PBE gives orthorhombic FePTi in Pnma, orthorhombic a volume of 12.3 Å³ per atom.

r2SCAN predicts that rhombohedral potassium iodate in R3c, rhombohedral has a density of 4.00 g/cm³ and a cohesive energy of 3.12 eV/atom. As measured, KIO3 (monoclinic) has a density of 3.89 g/cm³ (298 K).

r2SCAN, of the electrons alone gives LiTcO4 in Cmcm a refractive index of 1.755 and a birefringence of 0.020.

r2SCAN+U predicts that h-tungsten(VI) oxide in P6/mmm, hexagonal has a calculated band gap of 1.20 eV. In the lab, WO3 (hexagonal, P6/mmm) shows a band gap of 2.74 eV (nanostructure, UV-vis diffuse reflectance).

r2SCAN predicts that rhombohedral F3Pb in R-3, rhombohedral has a volume of 18.2 Å³ per atom.

r2SCAN gives Th3Sb4 in I-43d a calculated least direct gap of 0.48 eV.

HSE06 predicts that cubic AlBiF6 in Fm-3m, cubic has a calculated band gap of 7.12 eV.

PBEsol predicts that hexagonal HfPb2 in P6_222, hexagonal has a logarithmic mean energy of the phonons that couple of 8.1 meV, a London penetration depth without defects of 54 nm, a coherence length without defects of 1361 nm and a product of λ and the phonons' mean square energy of 43 meV².

r2SCAN with independent particles and rev-vdW-DF2's gap gives CaSb2Br2 in R-3m an electronic permittivity by independent particles of 7.70 and a spread of the onset of absorption between polarisations of 0.14 eV.

r2SCAN predicts that tetragonal Au2HfPd in I4/mmm, tetragonal has a formation energy of -0.61 eV per atom.

PBEsol gives hexagonal AlCaGa in P-6m2, hexagonal a volume of 21.3 Å³ per atom.

r2SCAN predicts that trigonal Al2LaSi2 in P-3m1, trigonal has a phonon-limited resistivity at 300 K along the best direction of 14.79 μΩ cm, a ratio of the highest to the lowest resistivity by direction of 5.97, a phonon-limited resistivity at 77 K by Ziman's formula in r2SCAN of 2.78 μΩ cm, a rise of the phonon-limited resistivity with temperature at 300 K in r2SCAN of 0.38 % per K, a Drude lifetime of the electrons at 300 K in r2SCAN of 12.6 fs and a plasma energy in r2SCAN of 4.36 eV.